Simulation summary

1. RbCd3HgAs3 [Pmm2]: GGA-PBE mean atomic volume 28.2 Å³ per atom
2. ferroelectric orthorhombic ZrO₂: SevenNet-l3i5+D3(BJ) (machine-learned potential) mean atomic volume 11.6 Å³ per atom; vs expt.: volume 11.28 Å³/atom (diffraction)
3. MnCoFeNi₅ [P4/mmm, tetragonal]: MEAM (force field) mean atomic volume 11.3 Å³ per atom
4. Mg₂ZnCuO₄ [Pm, monoclinic]: MACE-MPA-0 (machine-learned potential) mean atomic volume 12.7 Å³ per atom
5. SnTiSiO₆ [P1, triclinic]: rigid-ion Morse (force field) (remark: doubtful: it relaxed to a cell whose proportions differ from the given one's by over 8%) mean atomic volume 17.1 Å³ per atom
6. YCo₄Ni [Cmmm, orthorhombic]: MACE-MPA-0 (machine-learned potential) mean atomic volume 13.9 Å³ per atom
7. SrScSi₄ [I-4m2, tetragonal]: GGA-PBEsol mean atomic volume 19.7 Å³ per atom
8. zinc-blende CdS: LDA mean atomic volume 24.1 Å³ per atom; vs expt.: volume 24.81 Å³/atom (diffraction)
9. Mg₂ClBr₃ [P2/m, monoclinic]: SevenNet-0+D3(BJ) (machine-learned potential) mean atomic volume 25.8 Å³ per atom
10. HfZrO4 [Pc]: MACE-MPA-0 (machine-learned potential) mean atomic volume 11.5 Å³ per atom
11. CuAu-ordered GaAlAs₂ [P-4m2, tetragonal]: PET-MAD-S 1.6 (machine-learned potential) mean atomic volume 22.9 Å³ per atom
12. SnCdTe2 [R-3m]: MACE-MPA-0 (machine-learned potential) mean atomic volume 30.7 Å³ per atom
13. AgCuAl₂ [Cm, monoclinic]: GGA-PBE mean atomic volume 15.4 Å³ per atom
14. LaNdB₈C₄ [I4/mmm, tetragonal]: SevenNet-0 (machine-learned potential) (remark: not the ground state; doubtful: it relaxed to a cell whose proportions differ from the given one's by over 8%) mean atomic volume 9.7 Å³ per atom
15. LaCo₃Ni₂ [Cmmm, orthorhombic]: GGA-PBEsol mean atomic volume 13.7 Å³ per atom
16. SiGeO₄ [P6₃mc, hexagonal]: rigid-ion Morse (force field) mean atomic volume 18.9 Å³ per atom
17. Li₂Ag₄ZnGa [P4/mmm, tetragonal]: SevenNet-0 (machine-learned potential) mean atomic volume 16.1 Å³ per atom
18. zinc-blende ZnO: PBE+D3 mean atomic volume 12.2 Å³ per atom; vs expt.: ZnO (P63mc): volume 11.90 Å³/atom (298 K, diffraction)
19. Hg3Zn2Se2Te3 [R3m]: Stillinger-Weber (force field) mean atomic volume 29.0 Å³ per atom
20. hexagonal diamond Si: GGA-PBE mean atomic volume 20.4 Å³ per atom; vs expt.: Si (Fd-3m): volume 20.02 Å³/atom (298 K, diffraction)
21. K₂WBr₅Cl [I4mm, tetragonal]: SevenNet-l3i5 (machine-learned potential) mean atomic volume 32.8 Å³ per atom
22. Sr2NbTiO6 [P4/mmm]: MACE-MPA-0 (machine-learned potential) mean atomic volume 13.0 Å³ per atom
23. PbCdHgSn2S5 [I4mm]: r²SCAN+rVV10 (remark: doubtful: the cells may differ in a second way, such as a distortion that only some of them made, so their differences needn't come from the stated change) mean atomic volume 23.2 Å³ per atom
24. ZnCdTi₃O₈ [R3m, rhombohedral]: MACE-MPA-0 (machine-learned potential) mean atomic volume 12.5 Å³ per atom